DFT results

crystal & space group & system & theory & remark & result & measured \\
\hline
Ag4CdGe2S7 & Cc & Sn substituting for S (site 7 of 7), 1 in 14 & TASK & - & calculated widest gap near the Fermi level 1.343 eV; calculated gap between filled and empty levels 1.343 eV & - \\
tetragonal GeSiO$_4$ & I-4, no. 82 & point defect $\mathrm{In_{Si}}$, 20% In & HSE & - & calculated widest gap near the Fermi level 5.057 eV; calculated gap between filled and empty levels 0.631 eV; net spin moment of the cell 1 μB; largest spin moment on one atom 0.185 μB & - \\
rock-salt SrO & - & point defect $\mathrm{As_{O}}$, 1 in 16 & DSH & - & calculated widest gap near the Fermi level 3.366 eV; calculated gap between filled and empty levels 0.000 eV; largest spin moment on one atom 0.403 μB & undoped SrO (rocksalt, Fm-3m): band gap = 6.1 eV (powder, O K-edge XES and XAS) \\
monoclinic InGa$_3$Se$_4$Te$_2$ & Cm, no. 8 & - & HSE & - & calculated widest gap near the Fermi level 1.448 eV; calculated gap between filled and empty levels 1.448 eV & - \\
cubic WO$_3$ & - & - & HSE & - & calculated widest gap near the Fermi level 1.575 eV; calculated gap between filled and empty levels 1.575 eV & WO3 (P21/c): band gap = 2.7 eV (indirect) \\
MgCd2ZnO4 & P2/m & neutral Cd-on-Zn antisite, 32-atom cell & HSE & - & calculated widest gap near the Fermi level 1.820 eV; calculated gap between filled and empty levels 1.820 eV & - \\
alpha-NiMoO$_4$ & - & point defect $\mathrm{Ir_{Mo}}$ (site 2 of 2), 1 in 4 & DD-PBE0 & - & calculated widest gap near the Fermi level 1.212 eV; calculated gap between filled and empty levels 1.212 eV; net spin moment of the cell 9 μB; largest spin moment on one atom 1.666 μB & undoped NiMoO4 (C2/m): band gap = 2.2 eV \\
Na2ScTlCl6 & R3 & neutral Cl interstitial, 40-atom cell & DD-r2SCANH & - & calculated widest gap near the Fermi level 3.196 eV; calculated gap between filled and empty levels 2.582 eV; net spin moment of the cell 1 μB; largest spin moment on one atom 0.362 μB & - \\
Sc5In3N8 & Pmmm & neutral Sc vacancy (site 2 of 2), 32-atom cell & HSE & - & calculated widest gap near the Fermi level 1.687 eV; calculated gap between filled and empty levels 0.000 eV & - \\
BaSnO3 & Imma & Sr substituting for Ba, 1 in 6 & RS-DDH+SOC & - & calculated widest gap near the Fermi level 3.404 eV; calculated gap between filled and empty levels 3.404 eV & undoped BaSnO3 (Pm-3m): band gap = 3.15 eV (powder, diffuse reflectance) \\
trigonal GaB$_3$N$_3$P & P3m1, no. 156 & point defect $\mathrm{S_{N}}$ (next to 1 B), 8.33% S & DFT-LDA & - & calculated widest gap near the Fermi level 0.663 eV; calculated gap between filled and empty levels 0.000 eV & - \\
chalcopyrite CdSnP$_2$ & - & point defect $\mathrm{Ti_{Sn}}$, 1 in 8 & HSE & - & calculated widest gap near the Fermi level 1.575 eV; calculated gap between filled and empty levels 1.575 eV & undoped CdSnP2 (chalcopyrite, I-42d): band gap = 1.17 eV \\
hexagonal KCuS & P6$_3$/mmc, no. 194 & neutral point defect $\mathrm{Cu_{i}}$, 24-atom cell & HISS & doubtful & calculated widest gap near the Fermi level 1.097 eV & - \\
SnGe5Si8 & Cm & neutral Sn-on-Ge antisite (next to 1 Ge, 1 Si and 2 Sn), 28-atom cell & HSE & - & calculated widest gap near the Fermi level 0.425 eV; calculated gap between filled and empty levels 0.425 eV & - \\
Ba4CeMn3O12 & R-3m & P substituting for O (6-fold site), 1 in 36 & DSH & not the ground state & calculated widest gap near the Fermi level 2.355 eV; calculated gap between filled and empty levels 2.355 eV; net spin moment of the cell 28 μB; largest spin moment on one atom 3.397 μB & - \\
tetragonal Ba$_2$ZrTiN$_4$ & P4mm, no. 99 & point defect $\mathrm{C_{N}}$ (next to 1 Zr), 1 in 16 & mBEEF & doubtful & calculated widest gap near the Fermi level 0.369 eV & - \\
monoclinic BaSi$_2$TeO$_8$ & C2/m, no. 12 & - & PBEsol+D3(BJ) & - & calculated widest gap near the Fermi level 2.627 eV; calculated gap between filled and empty levels 2.627 eV & - \\
Li2HgSnTe4 & I-42m & - & DD-RSH-CAM & - & calculated widest gap near the Fermi level 1.275 eV; calculated gap between filled and empty levels 1.275 eV & - \\
chalcopyrite MgSiAs2 & I-42d & Hf substituting for Mg, 1 in 10 & HSEsol & - & calculated widest gap near the Fermi level 1.135 eV; calculated gap between filled and empty levels 0.225 eV; net spin moment of the cell 2 μB; largest spin moment on one atom 0.696 μB & undoped MgSiAs2 (I-42d): optical gap = 1.83 eV (at an unstated temperature) \\
monoclinic K$_2$RuBr$_6$ & C2/m, no. 12 & neutral point defect $\mathrm{v_{Br}}$ (2-fold site), 36-atom cell & r2SCAN+rVV10 & - & calculated widest gap near the Fermi level 0.231 eV; calculated gap between filled and empty levels 0.000 eV & - \\
monoclinic Cs$_2$Cd$_2$OSe$_2$ & C2/m, no. 12 & - & r2SCAN+rVV10 & - & calculated widest gap near the Fermi level 2.024 eV; calculated gap between filled and empty levels 2.024 eV & - \\
monoclinic CsNbP$_2$O$_8$ & C2/m, no. 12 & - & LDA+U & - & calculated widest gap near the Fermi level 2.651 eV; calculated gap between filled and empty levels 2.651 eV & - \\
SiAsS & - & neutral point defect $\mathrm{v_{As}}$ in a sheet, 36-atom cell & HSE & - & calculated widest gap near the Fermi level 0.706 eV; calculated gap between filled and empty levels 0.634 eV; net spin moment of the cell 1 μB; largest spin moment on one atom 0.081 μB & - \\
monoclinic In$_3$GaS$_4$ & Pm, no. 6 & - & GGA-PBEsol & - & calculated widest gap near the Fermi level 1.065 eV; calculated gap between filled and empty levels 1.065 eV & - \\
plumboselite (Pb$_3$SeO$_5$) & Cmc2$_1$, no. 36 & point defect $\mathrm{In_{Se}}$, 1 in 4 & r2SCAN+rVV10 & - & calculated widest gap near the Fermi level 1.564 eV; calculated gap between filled and empty levels 0.583 eV & - \\
GaAl4As2Sb3 & R3m & Se substituting for Sb (next to 3 Al and 1 Ga), 1 in 12 & HSE & - & calculated widest gap near the Fermi level 1.021 eV; calculated gap between filled and empty levels 0.000 eV & - \\
rhombohedral BaSrTe$_2$ & R3m, no. 160 & point defect $\mathrm{Sb_{Te}}$ (site 2 of 2), 1 in 14 & HSE & doubtful: the cell isn't fully relaxed & calculated widest gap near the Fermi level 1.417 eV; calculated gap between filled and empty levels 0.735 eV; net spin moment of the cell 1 μB; largest spin moment on one atom 0.408 μB & - \\
cubic Zn$_4$P$_6$N$_{12}$Se & I-43m, no. 217 & - & r2SCAN+D3(BJ) & - & calculated widest gap near the Fermi level 4.913 eV; calculated gap between filled and empty levels 4.913 eV & - \\
monoclinic InAl$_2$P$_2$Sb & Cm, no. 8 & point defect $\mathrm{Se_{P}}$ (next to 2 Al and 2 In), 25% Se & WC & - & calculated widest gap near the Fermi level 0.844 eV; calculated gap between filled and empty levels 0.000 eV & - \\
In2Sn3S7 & P21/m & - & DD-RSH-CAM & - & calculated widest gap near the Fermi level 1.171 eV; calculated gap between filled and empty levels 1.171 eV & - \\
trigonal Sn$_3$Pt$_2$S$_8$Se$_2$ & P3m1, no. 156 & neutral point defect $\mathrm{v_{S}}$ (site 3 of 8), 60-atom cell & r2SCANh+SOC & - & calculated widest gap near the Fermi level 1.028 eV; calculated gap between filled and empty levels 1.028 eV & - \\
1T-PtS2 & P-3m1 & Sb substituting for S, 5.56% Sb & HSE & - & calculated widest gap near the Fermi level 0.405 eV; calculated gap between filled and empty levels 0.000 eV & undoped PtS2 (P-3m1): band gap = 0.95 eV (layer-type structure) \\